DFT results

r²SCAN+D3 gives AlB2-type CrB2 [P6/mmm] a volume of 7.7 Å3/atom. In experiments on it, the volume is 7.82 Å³/atom (diffraction).

HSEsol gives cubic dysprosium oxide a volume of 14.5 Å3/atom. Experimentally, Dy2O3 (Ia-3) has a volume of 15.01 Å³/atom (diffraction).

vdW-DF2 predicts that PrH2 [Fm-3m] has a volume of 15.1 Å3/atom. As measured, it has a volume of 13.80 Å³/atom (diffraction).

BLYP gives ZrPt [Cmcm, No. 63] a volume of 20.3 Å3/atom. In experiments on ZrPt (Pm-3m), the volume is 18.13 Å³/atom (diffraction).

r²SCAN+rVV10 gives Ba3GeS5 [Pnma, No. 62] a volume of 27.4 Å3/atom. When it is measured, the volume is 27.49 Å³/atom (296 K, diffraction).

DFT (LDA) predicts that Rb3Nb2AsSe11 [Cc, No. 9] has a volume of 26.8 Å3/atom. Experimentally, it has a volume of 29.12 Å³/atom (diffraction).

DFT-r2SCAN predicts that NaCl-type lanthanum antimonide has a volume of 35.3 Å3/atom. Experiment gives it a volume of 33.93 Å³/atom (diffraction).

r²SCANh predicts that rock-salt neodymium nitride has a volume of 17.1 Å3/atom. In experiments on NdN (Fm-3m), the volume is 16.58 Å³/atom (diffraction).

PBE+D3 gives cubic scandium oxide a volume of 11.9 Å3/atom. Measurements on it find a volume of 11.96 Å³/atom (diffraction).

BEEF-vdW gives ZrGeO4 [I41/a] a volume of 10.8 Å3/atom. Experimentally, it has a volume of 10.41 Å³/atom (diffraction).

RPBE gives half-Heusler TiCoSb [F-43m] a volume of 17.4 Å3/atom.

optB86b-vdW predicts that perovskite barium zirconium sulfide has a volume of 24.7 Å3/atom.

SCAN predicts that spinel ZnCr2Se4 has a volume of 20.7 Å3/atom.

vdW-DF2 gives cadmium tetraphosphide [P21/c, No. 14] a volume of 23.0 Å3/atom. Measurements on it find a volume of 20.67 Å³/atom (diffraction).

rVV10 predicts that TlCr5Se8 [C2/m, No. 12] has a volume of 21.5 Å3/atom. In the lab, it shows a volume of 20.76 Å³/atom (diffraction).

MS2 gives c-boron phosphide a volume of 11.6 Å3/atom. Experimentally, it has a volume of 11.68 Å³/atom (diffraction).

MS2 gives NaSmP2S6 [P21/c, No. 14] a volume of 22.2 Å3/atom. In experiments on it, the volume is 21.80 Å³/atom (diffraction).

BEEF-vdW gives NaCl-type rubidium iodide a volume of 54.1 Å3/atom. As measured, RbI (Fm-3m) has a volume of 49.21 Å³/atom (diffraction).

DFT-PBE gives rock-salt ThC [Fm-3m] a volume of 19.1 Å3/atom.

LAK gives PbFe12O19 [P63/mmc] a volume of 11.1 Å3/atom. When it is measured, the volume is 10.44 Å³/atom (diffraction).

vdW-DF3-opt2 predicts that IrGe [Pnma, No. 62] has a volume of 15.8 Å3/atom. In the lab, it shows a volume of 15.37 Å³/atom (diffraction).

B3LYP predicts that rock-salt lead sulfide has a volume of 28.0 Å3/atom. In the lab, it shows a volume of 26.06 Å³/atom (250 K, diffraction).

DFT-PBEsol gives cerium monosilicide [Pnma, No. 62] a volume of 22.3 Å3/atom. In experiments on it, the volume is 24.42 Å³/atom (diffraction).

RPBE predicts that perovskite NaOsO3 has a volume of 11.4 Å3/atom.